Computed values

NaAgF4 [I4/mcm] was studied in r²SCAN, where its volume equals 13.1 Å³ per atom. When it is measured, the volume is 13.50 Å³/atom (diffraction).
Bi2IrSe5 [C2/m] was studied in r2SCAN+rVV10, where its volume equals 25.9 Å³ per atom.
Within r2SCAN+rVV10, MnS2 [I-42d] is found to have a volume of 21.3 Å³ per atom. In experiments on MnS2 (Pa-3), the volume is 18.76 Å³/atom (diffraction).
Within r2SCAN+U+rVV10, MnCs3I5 [I4/mcm] is found to have a volume of 46.3 Å³ per atom.
CoB [R-3m] was studied in r²SCAN, where its volume equals 8.3 Å³ per atom. Experiment gives CoB (Pnma) a volume of 7.86 Å³/atom (diffraction).
Within r2SCAN+U, Ni2Gd2O5 [R32] is found to have a volume of 13.1 Å³ per atom.
YMo2N5 [P21/c] was studied in r²SCAN, where its volume equals 14.1 Å³ per atom.
Within r²SCAN, Fe17Hf2 [P6_3/mmc] is found to have a volume of 13.0 Å³ per atom.
Within r²SCAN, ZrTc [Pm-3m] is found to have a volume of 17.6 Å³ per atom.
Within r²SCAN, CoMn3 [P4/mmm] is found to have a volume of 12.9 Å³ per atom.
Within r2SCAN+U+rVV10, W2TiO7 [P-1] is found to have a volume of 11.3 Å³ per atom.
Within r²SCAN, MgSe [Pnma] is found to have a volume of 26.9 Å³ per atom.